First-principles data

ReDy6O12 (P2_1/c) by r²SCAN → bulk modulus K 151 GPa
Cu5Te4 (Pmm2) by r²SCAN → bulk modulus K 42 GPa
CdAu2Pd3 (P-3m1) by r²SCAN → bulk modulus K 153 GPa
RbYTe2 (P63/mmc) by r²SCAN → bulk modulus K 30 GPa
Be13Cu2Te14 (Pm) by r²SCAN+rVV10 → bulk modulus K 61 GPa
MgTa2O4 (Pbcn) by r²SCAN → bulk modulus K 180 GPa
Hf4Sc12N15 (Im-3m) by r²SCAN → bulk modulus K 220 GPa
Ni2Sr3O6 (I4/mmm) by r²SCAN → bulk modulus K 124 GPa
nickel tantalate (P4_2/mnm) by r²SCAN+U → bulk modulus K 210 GPa
InScTe3 (Cmc2_1) by r²SCAN+rVV10 → bulk modulus K 27 GPa
NiAs-type MgTe (P63/mmc) by GGA-PBEsol → bulk modulus K 50 GPa
Na2PtIn (F-43m) by r²SCAN → bulk modulus K 57 GPa
Al2HgSiAs4 (P-42m) by r²SCAN+rVV10 → bulk modulus K 74 GPa
Zn3Tl2S4 (Ibam) by r²SCAN+rVV10 → bulk modulus K 41 GPa
Mo3O4 (P6_3/m) by r²SCAN → bulk modulus K 163 GPa
Hf4O5N2 (I4cm) by r²SCAN → bulk modulus K 242 GPa
ordered IrSb2.25As0.75 (R3) by r²SCAN → bulk modulus K 115 GPa
FeBa2SbS5 (Pnma) by r²SCAN+rVV10 → bulk modulus K 34 GPa
CdCu3O4 (Pm-3n) by r²SCAN+U → bulk modulus K 177 GPa
Pt2HgSe2S2 (P2/m) by r²SCAN+rVV10 → bulk modulus K 50 GPa
LaTl2Br5 (Pnma) by r²SCAN+rVV10 → bulk modulus K 24 GPa
Pd5Cu2In2 (Cmmm) by r²SCAN → bulk modulus K 156 GPa
MnBeB3 (P21/m) by r²SCAN → bulk modulus K 244 GPa
Ga4In6Sc2Bi4O21 (Cm) by r²SCAN → bulk modulus K 125 GPa
V2Si2O7 (P-1) by r²SCAN+U → bulk modulus K 175 GPa
Al4Ga2PtNa (P4/mmm) by r²SCAN → bulk modulus K 80 GPa
SnCu3 (Pm-3m) by r²SCAN+rVV10 → bulk modulus K 132 GPa [lab value: SnCu3 (Pmmn): bulk modulus = 113.8 GPa (ultrasonic pulse-echo)]
Be2NiCo (I4/mmm) by r²SCAN → bulk modulus K 209 GPa
Zn4P6N12S (I-43m) by r²SCAN → bulk modulus K 165 GPa
Mg3Nb6O11 (P-3m1) by r²SCAN+rVV10 → bulk modulus K 201 GPa
Ba4SrFeW2O12 (C2/m) by r²SCAN+U → bulk modulus K 112 GPa
VHfO3 (Pna2_1) by r²SCAN+U → bulk modulus K 173 GPa